| compound | symmetry | case | functional | result | experiment |
|---|---|---|---|---|---|
| Al₂BAs₃ | P3m1, #156 | silicon incorporated on the arsenic sublattice (next to 1 B), 1 in 12 | DFT-PBE | lattice parameter along the a axis 3.818 angstrom; c-axis length 9.642 angstrom; mean dopant–nearest-neighbour distance 2.005 angstrom; atomic volume change ΔΩ/Ω_0 -0.569 % | - |
| IrPtSi₂ | P2₁/m, #11 | - | DFT-PBE | lattice parameter along the a axis 5.473 angstrom; b 3.580 angstrom; c-axis length 6.095 angstrom | - |
| GeSi₂O₆ | C2, #5 | indium incorporated on the germanium sublattice, 1 in 4 | DFT-PBE | lattice parameter along the a axis 9.066 angstrom; b 4.987 angstrom; c-axis length 5.632 angstrom; ⟨d_NN⟩ (dopant site, 4-fold coordination) 2.029 angstrom; atomic volume change ΔΩ/Ω_0 3.760 % | - |
| ordered GeS₀.₇₅Se₁.₂₅ | C2, #5 | - | DFT-PBE | lattice parameter along the a axis 11.24 angstrom; b 5.926 angstrom; c-axis length 11.11 angstrom; ρ_calc 3.874 g/cm³; ⟨d_NN⟩ 2.320 angstrom; cell angle beta (conventional cell) 115.1 degrees | - |
| tetragonal FeS | - | - | rVV10 | lattice parameter along the a axis 3.613 angstrom; c-axis length 5.022 angstrom; ρ_calc 4.453 g/cm³; ⟨d_NN⟩ 2.183 angstrom; mean interlayer d-spacing 5.022 angstrom | a = 3.684, c = 5.033 Å (298 K, powder X-ray diffraction), density = 4.3 g/cm³ (mackinawite, natural mineral, minor Ni, calculated from X-ray cell) |
| C49 TiSi₂ | - | gallium incorporated on the silicon sublattice (8-fold site), under +1.5% of biaxial strain in the (010) plane, 4.17% Ga | DFT-PBE | lattice parameter along the a axis 3.600 angstrom; b 13.46 angstrom; c-axis length 3.632 angstrom; ⟨d_NN⟩ (dopant site, 8-fold coordination) 2.656 angstrom; atomic volume change ΔΩ/Ω_0 0.227 % | - |
| BaCu3Ga4 | P4/mmm | - | DFT-PBE | lattice parameter along the a axis 4.336 angstrom; c-axis length 8.271 angstrom | - |
| BaNb₂V₂O₁₁ | R3̄m, #166 | - | DFT-PBE | lattice parameter along the a axis 5.600 angstrom; c-axis length 28.61 angstrom | - |